GeS, 2D sheet by PBE+D3 → ionization energy 5.12 eV
CrN (space group I4/mmm) by PET-OMat-S (machine-learned potential) → Voigt–Reuss–Hill shear modulus 135.2 GPa, E_Hill 330.2 GPa, Poisson's ratio from the Hill-averaged bulk and shear moduli 0.221, longitudinal sound speed in the polycrystalline material 7.784 km/s, shear sound speed (polycrystalline) 4.658 km/s, elastic-constant Debye temperature T_D 743.4 K [experiment: CrN (Fm-3m): Young's modulus 400 GPa (298 K), Poisson's ratio 0.22 (film)]